{"formula": "ScLiS2", "sg": "P3m1", "xc": "r²SCAN", "volumetric mass density [g/cm³]": 2.465, "avg. NN distance rNN [angstrom]": 2.446, "lattice parameter a [angstrom]": 3.735, "lattice parameter c [angstrom]": 6.470, "average distance from the Li site to its 4 nearest neighbors [angstrom]": 2.447}
{"formula": "Al₄N₃P", "sg": "R3m", "xc": "PBEsol", "volumetric mass density [g/cm³]": 3.036, "avg. NN distance rNN [angstrom]": 1.946, "lattice parameter a [angstrom]": 3.218, "lattice parameter c [angstrom]": 33.10, "average distance from the N site to its 4 nearest neighbors [angstrom]": 1.933}
{"formula": "AlBaSi", "sg": "P-6m2", "xc": "PBEsol", "volumetric mass density [g/cm³]": 3.966, "avg. NN distance rNN [angstrom]": 2.830, "lattice parameter a [angstrom]": 4.286, "lattice parameter c [angstrom]": 5.064, "average distance from the Si site to its 3 nearest neighbors [angstrom]": 2.475}
{"formula": "N₂RuV", "sg": "P-6m2", "xc": "PBEsol", "volumetric mass density [g/cm³]": 8.296, "avg. NN distance rNN [angstrom]": 2.051, "lattice parameter a [angstrom]": 2.767, "lattice parameter c [angstrom]": 5.435, "average distance from the Ru site to its 6 nearest neighbors [angstrom]": 2.198}
{"formula": "zinc-blende SiSn", "xc": "PBEsol", "volumetric mass density [g/cm³]": 4.519, "avg. NN distance rNN [angstrom]": 2.597, "average nearest-neighbor distance around Sn (CN = 4) [angstrom]": 2.597, "average nearest-neighbor distance around Si (CN = 4) [angstrom]": 2.597}
{"formula": "AlIn", "sg": "P4/mmm", "xc": "PBEsol", "volumetric mass density [g/cm³]": 5.562, "avg. NN distance rNN [angstrom]": 3.066, "average nearest-neighbor distance around Al (CN = 12) [angstrom]": 3.109, "average nearest-neighbor distance around In (CN = 12) [angstrom]": 3.109}
{"formula": "AlGaP₂", "sg": "R3m", "xc": "PBEsol", "volumetric mass density [g/cm³]": 3.245, "avg. NN distance rNN [angstrom]": 2.361, "lattice parameter a [angstrom]": 3.858, "lattice parameter c [angstrom]": 18.90, "average distance from the P site to its 4 nearest neighbors [angstrom]": 2.362}
{"formula": "AgNSc₃", "sg": "Pm-3m", "xc": "PBEsol", "volumetric mass density [g/cm³]": 5.073, "avg. NN distance rNN [angstrom]": 2.372, "lattice parameter a [angstrom]": 4.380, "average distance from the Ag site to its 12 nearest neighbors [angstrom]": 3.097}
{"formula": "Be", "sg": "P6₃/mmc", "xc": "PBEsol", "volumetric mass density [g/cm³]": 1.908, "avg. NN distance rNN [angstrom]": 2.202, "lattice parameter a [angstrom]": 2.259, "lattice parameter c [angstrom]": 3.548, "average distance from the Be site to its 12 nearest neighbors [angstrom]": 2.231, "experimental value": "density 1.848 g/cm³ (hex), a = 2.286, c = 3.589 Å (hcp, single crystal, 300 K, single-crystal energy-dispersive XRD)"}
{"formula": "Pd", "sg": "Fm-3m", "case": "(001) biaxial strain, ε = +2.25%", "xc": "PBEsol", "volumetric mass density [g/cm³]": 12.05, "avg. NN distance rNN [angstrom]": 2.723, "d_min(Pd–first shell) [angstrom]": 2.723, "largest Pd–ligand distance in the first coordination shell [angstrom]": 2.802, "lattice strain perpendicular to the (001) planes [%]": -3.558, "experimental value": "unstrained Pd (Fm-3m): density 12.02 g/cm³ (wrought metal)"}
{"formula": "AlN₄Sc₂Y", "sg": "Cmmm", "xc": "r²SCAN", "volumetric mass density [g/cm³]": 4.745, "avg. NN distance rNN [angstrom]": 2.206, "lattice parameter a [angstrom]": 6.342, "b [angstrom]": 9.076, "lattice parameter c [angstrom]": 3.183, "average distance from the Al site to its 6 nearest neighbors [angstrom]": 2.158}
{"formula": "B₃N₂Sb", "sg": "I-4m2", "xc": "PBEsol", "volumetric mass density [g/cm³]": 5.170, "avg. NN distance rNN [angstrom]": 1.751, "lattice parameter a [angstrom]": 2.644, "lattice parameter c [angstrom]": 16.75, "average distance from the Sb site to its 4 nearest neighbors [angstrom]": 2.644}